{"compound": "beryllium iodide (BeI2)", "space_group": "Fdd2", "observed": "BeI2 (Ibam): volume = 34.29 Å³/atom (diffraction)", "method": "r2SCAN", "volume [Å³ per atom]": 38}
{"compound": "sulfate of potash magnesia (K2Mg2(SO4)3)", "space_group": "P213", "method": "HSE06", "electronic permittivity": 2.29, "lowest optical vibration at Γ [cm⁻¹]": 37, "highest vibration at Γ, with the longitudinal shift [cm⁻¹]": 1277}
{"compound": "La4Sc3AlO12", "space_group": "P21/c", "method": "r2SCAN", "net moment [μB per atom]": 0.0}
{"compound": "ThWN3", "space_group": "Pm-3m", "method": "r2SCAN", "energy of formation [eV per atom]": -1.2}
{"compound": "Pd5AuGe", "space_group": "P4/mmm", "method": "r2SCAN", "density [g/cm³]": 11.96, "energy above competing phases [meV/atom]": 9, "cohesive energy [eV/atom]": 4.24, "states at Fermi level [per eV per atom]": 0.36}
{"compound": "PbW4O12", "space_group": "Im-3m", "method": "r2SCAN", "plasma energy in r2SCAN [eV]": 4.39, "resistivity at 300 K of a square wire 8 nm wide in r2SCAN [μΩ cm]": 28.7, "phonon-limited resistivity at 77 K by Ziman's formula in r2SCAN [μΩ cm]": 1.27, "Drude lifetime of the electrons at 300 K [fs]": 17.3, "rise of the phonon-limited resistivity with temperature at 300 K in r2SCAN [% per K]": 0.482, "ratio of the highest to the lowest resistivity by direction in r2SCAN": 1.00}
{"compound": "Cu3Se4", "space_group": "P-3m1", "method": "r2SCAN+rVV10", "density [g/cm³]": 6.01, "energy above competing phases [meV/atom]": 102, "cohesive energy [eV/atom]": 3.38, "states at Fermi level [per eV per atom]": 0.45}
{"compound": "Be2B2O5", "space_group": "Imm2", "method": "HSEsol", "volume [Å³ per atom]": 7}
{"compound": "MgNiO2", "space_group": "R-3m", "system": "temperature: 300", "method": "Boltzmann equation in PET-OMat, on a structure that the potential relaxed and DFT didn't", "remark": "without scattering by spins", "mean lattice thermal conductivity at 300 K by the Boltzmann equation in a learned potential [W/(m K)]": 21.17, "lattice thermal conductivity in its best direction at 300 K by the Boltzmann equation in a learned potential [W/(m K)]": 22.28, "lattice thermal conductivity in its worst direction at 300 K by the Boltzmann equation in a learned potential [W/(m K)]": 18.95, "ratio of the best direction's lattice thermal conductivity to the worst's at 300 K by the Boltzmann equation in a learned potential": 1.18, "mean lattice thermal conductivity with one isotope of each element at 300 K by the Boltzmann equation in a learned potential [W/(m K)]": 22.19, "lattice thermal conductivity along a at 300 K by the Boltzmann equation in a learned potential [W/(m K)]": 22.28}
{"compound": "copper(II) oxide (CuO)", "space_group": "Pnma", "method": "r2SCAN+U", "net moment [μB per atom]": 0.0}
{"compound": "ZnSb2", "space_group": "Pna21", "method": "strained cells' levels (r2SCAN, without spin-orbit coupling)", "electrons' deformation potential [eV]": 1.6}
{"compound": "HfMnFe4", "space_group": "F-43m", "method": "r2SCAN", "volume [Å³ per atom]": 13}